{"compound": "tetragonal ZnNaPS4", "space_group": "I-4, No. 82", "method": "r²SCAN+rVV10", "cell volume per atom [Å³/atom]": 21.2}
{"compound": "chalcopyrite AlCuS2", "system": "carriers: electrons", "method": "PBEsol, with HSE06's band energies", "mobility of electrons along the most favourable axis, calculated with full matrix elements [cm2/V·s]": 400, "basal-plane electron mobility (tetragonal, trigonal or hexagonal crystal) [cm2/V·s]": 400, "mobility of electrons parallel to the crystallographic c axis [cm2/V·s]": 270, "weighted electron mobility μ(m*_DOS/m_e)^(3/2) [cm2/V·s]": 130, "τ_m (electrons) [fs]": 73, "magnitude of the Seebeck coefficient at an electron concentration of 10¹⁸ cm⁻³ in that model [μV K⁻¹]": 360}
{"compound": "orthorhombic Na7H2P3O12", "space_group": "Pmn21, No. 31", "method": "PBEsol", "cell volume per atom [Å³/atom]": 13.2}
{"compound": "tetragonal ordered ThTe0.5Se0.5", "space_group": "P4/mmm, No. 123", "method": "r2SCAN", "mass density [g cm⁻³]": 10.42, "E_compound − E_competing phases [meV/atom]": 106, "cohesive energy [eV/atom]": 5.55}
{"compound": "BIBO (BiB3O6)", "system": "gap: HSE06, wavelength: 589, thickness: 500", "method": "an independent-particle absorption spectrum with spin-orbit coupling (PBE, with HSE06's shift)", "V_d (with SOC)": 34.4}
{"compound": "tetragonal Cu2S", "space_group": "P43212, No. 96", "method": "r2SCAN", "net magnetization [μ_B/atom]": 0.00}
{"compound": "monoclinic VLi2O2N", "space_group": "C2/m, No. 12", "method": "r²SCAN+rVV10", "cell volume per atom [Å³/atom]": 10.7}
{"compound": "Ba4Sb2O", "space_group": "I4mm", "method": "r2SCAN", "net magnetization [μ_B/atom]": 0.00}
{"compound": "tetragonal Ga2Zn2Sr", "space_group": "I4/mmm, No. 139", "method": "r2SCAN", "net magnetization [μ_B/atom]": 0.00}
{"compound": "monoclinic TaSmO4", "space_group": "P21/c, No. 14", "method": "the free ion's multiplets", "effective magnetic moment of the free f ion at 300 K [Bohr magnetons]": 1.6}
{"compound": "tetragonal Ga2BeS4", "space_group": "I-4, No. 82", "method": "r2SCAN", "net magnetization [μ_B/atom]": 0.00}
{"compound": "tetragonal LaSr2Te3", "space_group": "I4/mmm, No. 139", "method": "r2SCAN", "cell volume per atom [Å³/atom]": 36.1}
{"compound": "B-V2O5", "measured": "V2O5 (layered V2O5 (PDF 41-1426), Pmmn): highest zone-centre phonon = 996 cm⁻¹ (powder, operando Raman spectroscopy)", "method": "r²SCAN+rVV10", "remark": "without LO-TO splitting", "top zone-centre optical mode [cm⁻¹]": 967}
{"compound": "BaAsS3", "space_group": "P21/c", "method": "r²SCAN with independent particles and HSE06's gap, at 589 nm", "birefringence at 589 nm (if below the direct band gap)": 0.052, "real part of the refractive index at 589 nm (provided the direct gap exceeds the photon energy)": 2.38}
{"compound": "monoclinic Cu2RbCsSe2", "space_group": "P21/m, No. 11", "method": "r²SCAN+rVV10", "E_compound − E_competing phases [meV/atom]": 1, "cohesive energy [eV/atom]": 3.36}
{"compound": "monoclinic Pb2K2S3", "space_group": "P2/c, No. 13", "method": "r2SCAN", "heat of formation [eV/atom]": -0.94}
{"compound": "tetragonal RuCoCsAs2", "space_group": "I-4m2, No. 119", "method": "r2SCAN", "site magnetic moment (max.) [Bohr magnetons]": 0.81, "magnetic polarization J [T]": 0.00, "magnitude of the spin polarisation of the Fermi-level density of states [%]": 0.0, "E(lowest non-FM order) − E(FM) [meV per magnetic atom]": -17}
{"compound": "tetragonal PdSrN", "space_group": "P42/mmc, No. 131", "method": "rev-vdW-DF2", "cell volume per atom [Å³/atom]": 18.7}
{"compound": "orthorhombic Mn3BN", "space_group": "Cmcm, No. 63", "method": "r2SCAN", "bulk elastic modulus [GPa]": 147}
{"compound": "SbTeCl", "space_group": "Pnma", "method": "r2SCAN", "high-frequency dielectric constant ε_∞": 9.02}
{"compound": "trigonal GaAg6O2", "space_group": "P-3m1, No. 164", "system": "spin polarization neglected", "method": "r2SCAN", "mass density [g cm⁻³]": 9.23, "cohesive energy [eV/atom]": 3.47, "DOS at E_F [per eV per atom]": 0.174}
{"compound": "orthorhombic ScZnNaSe3", "space_group": "Pnma, No. 62", "method": "r2SCAN", "high-frequency dielectric constant ε_∞": 6.35}
{"compound": "tetragonal ZrGeTe", "space_group": "P4/nmm, No. 129", "method": "r²SCAN+D4, from the optical spectrum", "Drude plasma energy ħω_p [eV]": 3.30}
{"compound": "BiTeBr", "space_group": "P3m1", "method": "r²SCAN, static, by perturbation theory", "largest static nonlinear optical coefficient d for parallel polarisations [pm/V]": 36.73, "powder-averaged static SHG coefficient [pm/V]": 28.60}
{"compound": "monoclinic GeAs", "space_group": "P2/m, No. 10", "method": "optB86b-vdW", "heat of formation [eV/atom]": -0.01}
{"compound": "tetragonal Pt3SrAs", "space_group": "P4mm, No. 99", "method": "linear response in PBEsol", "λ_ep": 1.00}
{"compound": "rhombohedral Pb5Ba3S8", "space_group": "R-3m, No. 166", "method": "r²SCAN+rVV10", "hole effective mass in the heaviest direction [m_0]": 0.22, "splitting between the top two valence bands at the VBM [eV]": 1.16, "smallest vertical gap to the next band up among states near the conduction band edge [eV]": 0.02, "minimum energy spacing between the highest and second-highest valence bands near the band edge [eV]": 0.89, "abs(E_c↑ − E_c↓) [eV]": 0.00, "splitting between the spin-up and spin-down valence band maxima [eV]": 0.00}
{"compound": "hexagonal CaBa3OCl6", "space_group": "P63mc, No. 186", "method": "r²SCAN+rVV10", "static dielectric constant": 8.5}
{"compound": "tetragonal BiLaO2Se", "space_group": "I4mm, No. 107", "method": "r2SCAN", "static dielectric constant": 41.7}
{"compound": "rhombohedral PtSrCl6", "space_group": "R-3m, No. 166", "method": "r²SCAN+D3", "mass density [g cm⁻³]": 4.01, "E_compound − E_competing phases [meV/atom]": 65}
{"compound": "tetragonal HgZrSc", "space_group": "I4mm, No. 107", "method": "PBE", "heat of formation [eV/atom]": -0.26}
{"compound": "cubic Te", "space_group": "Pm-3m, No. 221", "method": "r²SCAN+rVV10", "net magnetization [μ_B/atom]": 0.00}